First-principles data

compound & space group & case & observed & method & remark & result \\
\hline
HgCdSTe & P2 & - & - & PET-OMat-S (machine-learned potential) & - & formation energy -0.26 eV/atom \\
body-centered cubic strontium & - & - & Sr (Fm-3m): volume = 56.32 Å³/atom (diffraction) & CHGNet 0.3.0 (machine-learned potential) & - & volume 54.0 Å³/atom \\
Y2Sc2AlIn3N8 & P2 & -1.5% uniaxial strain along [001] & - & DFT-PBE & - & energy relative to the unstrained cell 2.514 meV/atom; uniaxial stress, positive in tension -4.277 GPa \\
RuCoPtNi & Pmmm & - & - & SevenNet-l3i5 (machine-learned potential) & - & bulk modulus 214 GPa \\
TiNbO4 & P-4m2 & - & - & revPBE & - & density of states within about 0.2 eV of the Fermi level 0.676 states/eV per atom; spin polarisation near the Fermi level 91.66 %; largest spin moment on one atom 0.479 μB \\
TiSeTe & P63mc & - & - & PW91 & doubtful: it includes the strain energy of another functional's geometry & formation energy -0.81 eV/atom \\
ordered W$_{0.5}$Mo$_{0.5}$O$_3$ & Pm & +3% equibiaxial strain in (001) & - & PBE0@PBE & - & computed smallest direct gap 5.032 eV \\
GeSc$_2$SeTe$_3$ & Imm2 & - & - & PET-OMat-S (machine-learned potential) & without LO-TO splitting & highest zone-center phonon frequency 226 cm-1 \\
GeReS$_2$Se$_2$ & P3m1 & at the lattice parameters of PdReS$_2$Se$_2$ & - & rev-vdW-DF2 & - & density of states within about 0.2 eV of the Fermi level 0.552 states/eV per atom; spin polarisation near the Fermi level 46.18 %; largest spin moment on one atom 0.662 μB \\
MoN & P63/mmc & -0.8% uniaxial strain along [11-20] & - & DFT-PBEsol & - & density of states within about 0.2 eV of the Fermi level 0.380 states/eV per atom; energy relative to the unstrained cell 1.139 meV/atom; uniaxial stress, positive in tension -4.474 GPa \\
TiCo & Pm-3m & - & shear modulus = 54 GPa, Young's modulus = 143 GPa & DFT-PBEsol & doubtful & spin polarisation near the Fermi level 16.33 %; shear modulus (Hill average) 52.62 GPa; Young's modulus (Hill average) 143.6 GPa; Poisson's ratio (Hill average) 0.364; longitudinal speed of sound in a polycrystal 5.936 km/s; transverse speed of sound in a polycrystal 2.741 km/s \\
GaCo$_4$Ge$_3$ & R3 & - & - & DFT-PBEsol & - & lattice constant a 6.425 Å; lattice constant c 7.980 Å; density 9.138 g/cm³; mean distance to the nearest neighbour 2.350 Å \\
FeRuCo3Ni3 & P-4m2 & +2% uniaxial strain along [100] & - & MACE-MPA-0 (machine-learned potential) & - & energy relative to the unstrained cell 2.498 meV/atom; uniaxial stress, positive in tension 3.598 GPa \\
dipotassium hexachlorotungstate & Fm-3m & - & - & revPBE+SOC & - & computed band gap 0.00 eV \\
Co$_6$FeMn & P4/mmm & - & - & DFT-PBEsol & doubtful & volume 10.4 Å³/atom \\
wurtzite AlSb & P63mc & started as wurtzite & AlSb (sphalerite, F-43m): formation enthalpy = -12.44 kcal/mol (298 K, extrapolated from 800 K with constant ΔCp, solid-electrolyte emf) & DFT-PBEsol & - & formation energy -0.11 eV/atom \\
Zn$_5$MgSe$_3$Te$_3$ & P3m1 & [11-20]–[0001] shear strain: +2.25% & - & vdW-DF-cx & - & energy relative to the unstrained cell 0.567 meV/atom; shear stress 0.311 GPa \\
NbTi$_2$N$_3$ & Immm & +2.25% equibiaxial strain in (001) & - & SevenNet-l3i5 (machine-learned potential) & - & volume 10.3 Å³/atom \\
Mg2TeS & P-4m2 & - & - & DFT-r2SCAN & - & hole mass (harmonic mean over directions) 0.612 m_e \\
Al$_6$Cu$_4$CoIr & P2/m & - & - & DFT-PBE & - & computed band gap 0.00 eV \\
caesium hexafluorogermanate & Fm-3m & at the lattice parameters of Cs$_2$SiF$_6$ & unstrained Cs2GeF6 (Fm-3m): highest zone-centre phonon = 614 cm⁻¹ (powder, Raman) & DFT-PBEsol & without LO-TO splitting & highest zone-center phonon frequency 575 cm-1 \\
Al$_2$Na$_2$SiGe & P4mm & - & - & revPBE & doubtful: it includes the strain energy of another functional's geometry & formation energy -0.15 eV/atom \\
ordered AlTe₀.₂₅Se₀.₂₅S₀.₅ & P3m1 & P3m1 configuration, 0% heteroatomic pairs & - & PBE+D3(BJ) & - & energy relative to the P3m1 order with 25% unlike pairs 0.115 meV/atom \\
Al$_3$RhRu$_4$NbTi & Amm2 & - & - & DFT-PBE & - & density of states within about 0.2 eV of the Fermi level 0.399 states/eV per atom \\
BiNi$_2$Sr$_5$O$_{10}$ & I4/mmm & - & - & PBE+U & - & largest spin moment on one atom 1.370 μB \\
Ca5Zn2O7 & C2/m & - & - & rigid-ion Morse (force field) & without LO-TO splitting & highest zone-center phonon frequency 611 cm-1 \\
ordered In$_{0.5}$Ga$_{1.5}$O$_3$ & Cm & +1.2% equibiaxial strain in (100) & In0.5Ga1.5O3 (alloy, monoclinic beta-Ga2O3 type (dominant), C2/m): band gap = 4.55 eV (film) & DFT-PBE & - & computed smallest direct gap 1.317 eV \\
NiSrBaO$_3$ & Imm2 & P = 3 GPa & - & DFT-PBEsol & - & volume 14.8 Å³/atom \\
Cd5Hg2S7 & R3m & - & - & Stillinger-Weber (force field) & - & bulk modulus 63 GPa \\
ScLuCsCAs & Pmm2 & - & - & DFT-PBEsol & - & energy relative to the P4mm order -5.092 meV/atom \\
WSeTe & - & 2D form & - & DFT-PBE & doubtful & ionization energy 5.27 eV \\
Ta$_3$Zr$_2$C$_5$ & C2/m & - & - & DFT-PBEsol & - & volume 11.6 Å³/atom \\